Computed values

Formula & Space group & Case & experimental value & Theory & Work function Φ [eV] \\
\hline
TaS$_2$ & R$\bar{3}$m, #166 & 2D slab, 2 layers thick & TaS2 (P63/mmc): work function = 5.6 eV & rSCAN & 5.24 \\